Formula & Symmetry & Functional & Vibrationally corrected equilibrium volume at 300 K (machine learning interatomic potential) [Å³ per atom] & lab value \\
\hline
BaAu4As12 & Im-3 & a learned potential, at 300 K with vibrations, on a structure that the potential relaxed and DFT didn't & 21.51 & - \\
LaPdSn & Imm2 & a learned potential, at 300 K with vibrations, on a structure that the potential relaxed and DFT didn't & 24.19 & - \\
Zn$_{3}$Ir$_{4}$Ge & Im$\bar{3}$m & a learned potential, at 300 K with vibrations, on a structure that the potential relaxed and DFT didn't & 13.64 & - \\
CoMoB$_{4}$ & P$\bar{6}$m2 & a learned potential, at 300 K with vibrations, on a structure that the potential relaxed and DFT didn't & 8.70 & - \\
BeB$_{2}$C$_{2}$ & Pbcm & a learned potential, at 300 K with vibrations, on a structure that the potential relaxed and DFT didn't & 7.86 & - \\
BeC$_{2}$N$_{2}$ & P$\bar{4}$3m & a learned potential, at 300 K with vibrations, on a structure that the potential relaxed and DFT didn't & 15.17 & - \\
Hg$_{3}$Tb & P6$_{3}$/mmc & a learned potential, at 300 K with vibrations, on a structure that the potential relaxed and DFT didn't & 22.91 & - \\
TbLaO$_{3}$ & P3m1 & a learned potential, at 300 K with vibrations, on a structure that the potential relaxed and DFT didn't & 15.17 & - \\
AuPdTa & Pnma & a learned potential, at 300 K with vibrations, on a structure that the potential relaxed and DFT didn't & 16.05 & - \\
CoGdO$_{3}$ & R$\bar{3}$c & a learned potential, at 300 K with vibrations, on a structure that the potential relaxed and DFT didn't & 10.37 & - \\
In$_{7}$Pt$_{3}$ & Im$\bar{3}$m & a learned potential, at 300 K with vibrations, on a structure that the potential relaxed and DFT didn't & 21.01 & volume = 20.95 Å³/atom (293 K, diffraction) \\
Cu$_{3}$YTe$_{3}$ & R$\bar{3}$ & a learned potential, at 300 K with vibrations, on a structure that the potential relaxed and DFT didn't & 23.76 & - \\
GaHf$_{3}$Sc$_{4}$ & P$\bar{6}$m2 & a learned potential, at 300 K with vibrations, on a structure that the potential relaxed and DFT didn't & 22.11 & - \\
BaOs4As12 & Im-3 & a learned potential, at 300 K with vibrations, on a structure that the potential relaxed and DFT didn't & 18.64 & - \\
CuPd$_{6}$MgB & F$\bar{4}$3m & a learned potential, at 300 K with vibrations, on a structure that the potential relaxed and DFT didn't & 14.01 & - \\
CoLi$_{3}$F$_{5}$ & P2$_{1}$ & a learned potential, at 300 K with vibrations, on a structure that the potential relaxed and DFT didn't & 9.43 & - \\
Zn$_{2}$CuIr$_{5}$B$_{2}$ & P4/mbm & a learned potential, at 300 K with vibrations, on a structure that the potential relaxed and DFT didn't & 12.45 & - \\
Ir$_{3}$Zr$_{5}$C & P6$_{3}$/mcm & a learned potential, at 300 K with vibrations, on a structure that the potential relaxed and DFT didn't & 17.28 & - \\
Li4Rh7P6 & Im-3m & a learned potential, at 300 K with vibrations, on a structure that the potential relaxed and DFT didn't & 13.45 & - \\
Pd3Cd4Ga & I4/mcm & a learned potential, at 300 K with vibrations, on a structure that the potential relaxed and DFT didn't & 17.61 & - \\
K2Mo3As3 & P-6m2 & a learned potential, at 300 K with vibrations, on a structure that the potential relaxed and DFT didn't & 24.68 & - \\
V$_{5}$B$_{3}$C & Cmcm & a learned potential, at 300 K with vibrations, on a structure that the potential relaxed and DFT didn't & 9.72 & - \\
Sc$_{3}$P & Pnma & a learned potential, at 300 K with vibrations, on a structure that the potential relaxed and DFT didn't & 20.57 & - \\
Ag$_{3}$CuMg$_{5}$Dy & P4mm & a learned potential, at 300 K with vibrations, on a structure that the potential relaxed and DFT didn't & 19.63 & - \\
Zr3Ta2Al3B & P63/mcm & a learned potential, at 300 K with vibrations, on a structure that the potential relaxed and DFT didn't & 17.46 & - \\
Al$_{2}$Ru$_{3}$La$_{5}$ & I2$_{1}$3 & a learned potential, at 300 K with vibrations, on a structure that the potential relaxed and DFT didn't & 24.60 & - \\
ZnPd$_{5}$Mg$_{2}$B$_{2}$ & P4/mbm & a learned potential, at 300 K with vibrations, on a structure that the potential relaxed and DFT didn't & 13.37 & - \\
Zr3Nb2Ga3B & P63/mcm & a learned potential, at 300 K with vibrations, on a structure that the potential relaxed and DFT didn't & 17.10 & - \\
Fe$_{2}$MoB$_{2}$ & Pmc2$_{1}$ & a learned potential, at 300 K with vibrations, on a structure that the potential relaxed and DFT didn't & 9.69 & - \\
KMo3Te3 & P63/m & a learned potential, at 300 K with vibrations, on a structure that the potential relaxed and DFT didn't & 26.26 & - \\
Zr$_{3}$Si$_{2}$ & P4/mbm & a learned potential, at 300 K with vibrations, on a structure that the potential relaxed and DFT didn't & 18.55 & - \\
LuY2Tc & Pnma & a learned potential, at 300 K with vibrations, on a structure that the potential relaxed and DFT didn't & 26.07 & - \\